Calculated properties

Q: What does r²SCAN give for Th6Mn23-type Zr6Fe23?
A: The mean linear thermal expansion at 300 K in the full quasi-harmonic approximation by r2SCAN is 9.8 10⁻⁶/K and the share of the positive part of the expansion at 300 K that modes with a negative Grüneisen parameter cancel, by r2SCAN is 0.00 %.

Q: What does r²SCAN give for Al7O3(PO4)5 in P1, no. 1?
A: The shear modulus is 28 GPa and the Young's modulus is 66 GPa.

Q: What does r²SCAN give for the (31-2) surface of Ni5PdS4 in C2, no. 5 (nonmagnetic calculation)?
A: The surface energy is 0.8 J/m².

Q: What does r2SCAN+rVV10 give for RaAs2O6 in C2, no. 5?
A: The density is 5.72 g/cm³, the energy above competing phases is 109 meV/atom and the cohesive energy is 4.59 eV/atom.

Q: What does r²SCAN give for La2Pd11Ga3Th4O10 in I4/mmm, no. 139?
A: The density is 9.68 g/cm³, the energy above competing phases is 55 meV/atom, the cohesive energy is 6.10 eV/atom and the states at Fermi level is 0.23 per eV per atom.

Task: estimate the strained cells' stresses (r2SCAN+rVV10) result for chalcopyrite MgSnSb2 (temperature: 600, bands: hse06, carriers: electrons, doping: 19).
Answer: longitudinal modulus, as AMSET was given it 66 GPa

Task: estimate the r2SCANh result for CaPbTi2O6 in Pmn21, no. 31.
Answer: electronic permittivity 5.89, lowest optical vibration at Γ 36 cm⁻¹ and highest vibration at Γ, with the longitudinal shift 827 cm⁻¹

Task: estimate the r²SCAN result for the (011) surface of MnCoSn in Cmcm.
Answer: work function 4.2 eV

Q: What does r²SCAN give for ScAlO3 (scandium aluminate) in P-6m2, no. 187?
A: The density is 3.84 g/cm³, the energy above competing phases is 54 meV/atom and the cohesive energy is 6.76 eV/atom.
In the lab, ScAlO3 (perovskite, Pnma) shows a density of 4.28 g/cm³.

Q: What does HSE give for 4H-zinc sulphide?
A: The calculated least direct gap is 3.41 eV.
When it is measured, the band gap is 3.85 eV (4H).

Task: estimate the r2SCAN+rVV10 result for AlSi4C4N in Pmc21, no. 26.
Answer: bulk modulus 226 GPa

Q: What does r2SCAN+rVV10 give for C3H5NS2 in P-1?
A: The volume is 11 Å³ per atom.
Experimentally, it has a volume of 11.34 Å³/atom (120 K, diffraction).

Q: What does r²SCAN give for GaS (gallium(II) sulfide) in P2/m, no. 10 (temperature: 300)?
A: The lattice thermal conductivity in its best direction at 300 K by the Boltzmann equation in r2SCAN is 17.03 W/(m K), the mean lattice thermal conductivity with one isotope of each element at 300 K by the Boltzmann equation in r2SCAN is 10.35 W/(m K), the share of the heat-carrying phonons' scattering that is by four-phonon collisions at 300 K by the Boltzmann equation in r2SCAN is 6.9 %, the free path beyond which half of the heat is carried at 300 K by the Boltzmann equation in r2SCAN is 90.9 nm, the lattice thermal conductivity along a at 300 K by the Boltzmann equation in r2SCAN is 8.21 W/(m K) and the lattice thermal conductivity along b at 300 K by the Boltzmann equation in r2SCAN is 17.03 W/(m K).
When GaS (P63/mmc) is measured, the thermal conductivity is 10 W/(m K) (single crystal, in the basal plane, 295 K, steady-state heat flow).

Q: What does r²SCAN give for the (100) surface of Ti2SnO6 in Pbcn, no. 60?
A: The surface energy is 1.3 J/m².

Task: estimate the an optimally tuned hybrid (PBE-based, with a spin-orbit correction) result for BeGaHfN3 in Cc, no. 9.
Answer: calculated excess of the least direct gap over the band gap, by the optimally tuned hybrid 0.37 eV

Q: What does r²SCAN give for the (211) surface of MgSiTeO6 in P42nm, no. 102 (remark: may be polar)?
A: The surface energy is 1.5 J/m².

Q: What does r²SCAN give for ScSbTe3 in R3m, no. 160?
A: The bulk modulus is 25 GPa.

Task: estimate the r²SCAN result for BC in Fm-3m, no. 225.
Answer: calculated band gap 0.0 eV

Task: estimate the a learned potential, quasi-harmonic to first order, on a structure that the potential relaxed and DFT didn't result for CrO2 (chromium dioxide) in Pbcn, no. 60.
Answer: mean linear thermal expansion at 300 K by a learned potential 7.0 10⁻⁶/K, mean linear thermal expansion from 300 to 1000 K by a learned potential 8.8 10⁻⁶/K, mean Grüneisen parameter at 300 K by a learned potential 1.50, thermal pressure coefficient at 300 K by a learned potential 4.92 MPa/K, thermal expansion along a at 300 K by a learned potential 10.6 10⁻⁶/K and thermal expansion along b at 300 K by a learned potential 8.2 10⁻⁶/K
Experiment gives CrO2 (P42/mnm) a linear thermal expansion coefficient of 16.2 10⁻⁶/K (in the basal plane, 298 to 563 K). Experiment gives CrO2 (tetragonal, P42/mnm) a linear thermal expansion coefficient of 18.79 10⁻⁶/K (in the basal plane, 298 K).

Q: What does r2SCAN+rVV10 with independent particles and HSE06's gap, where absorption reaches 1 per μm give for Li3Cu3SeS2 in Cmcm, no. 63?
A: The photon energy at which absorption reaches 1 per μm is 2.01 eV.

Task: estimate the r²SCAN result for VNiB in Pnma, no. 62.
Answer: bulk modulus 280 GPa

Q: What does HSE give for LiZn2AlS4 in I-4, no. 82?
A: The formation energy is -1.2 eV per atom.

Q: What does r²SCAN give for YGaAlN3 in Cc, no. 9?
A: The largest coupling of a longitudinal thickness vibration is 8.8 %, the largest longitudinal piezoelectric strain coefficient is 11.5 pC/N, the largest longitudinal piezoelectric stress coefficient is 1.94 C/m², the largest transverse coefficient e31,f of a clamped film is 1.68 C/m², the largest longitudinal piezoelectric voltage coefficient is 65.6 mV m/N and the largest harvesting figure e31,f²/ε is 17.9 GPa.

Task: estimate the Boltzmann equation in r2SCAN result for rutile manganese difluoride (temperature: 300).
Answer: mean width of the phonons, as a share of their frequency, at 300 K by the Boltzmann equation in r2SCAN 3.59 % and share of the lattice thermal conductivity that is tunnelling between modes at 300 K by the Boltzmann equation in r2SCAN 5.50 %

Q: What does HSE give for GeSbPSe in R3m, no. 160?
A: The calculated band gap is 0.0 eV.

Task: estimate the r2SCAN+rVV10 result for Ag2PdO2 in Immm, no. 71 (temperature: 300).
Answer: lattice thermal conductivity along c at 300 K by the Boltzmann equation in r2SCAN 0.88 W/(m K)

Q: What does r²SCAN give for the (110) surface of Al6WO12 in P1, no. 1 (remark: may be polar)?
A: The surface energy is 1.6 J/m².

Q: What does the bands' velocities (r2SCAN, with PBEsol's spin-orbit correction) give for CsAu3In6 in R-3m, no. 166 (spin-orbit: if heavy)?
A: The plasma energy in r2SCAN, with any correction for spin-orbit coupling is 4.13 eV.

Task: estimate the r2SCANh result for Ti2PoO6 in Pnma, no. 62.
Answer: formation energy -2.6 eV per atom

Q: What does r²SCAN give for VNiB3 in Cmcm, no. 63?
A: The spin polarisation of the current, negative for the minority spin is 0.00 %, the lowest plasma frequency of any direction is 2.45 eV, the highest plasma frequency of any direction is 3.68 eV, the resistivity times mean free path is 16.3 10⁻¹⁶ Ω m², the resistivity times mean free path, along the best axis is 12.8 10⁻¹⁶ Ω m² and the resistivity times mean free path, along the worst axis is 28.8 10⁻¹⁶ Ω m².

Q: What does r²SCAN give for the (100) surface of WTc4Si3 in I4/mcm, no. 140?
A: The surface energy is 2.3 J/m².

Q: What does r²SCAN give for Fe9Te8 in Fm-3m, no. 225?
A: The volume is 23 Å³ per atom.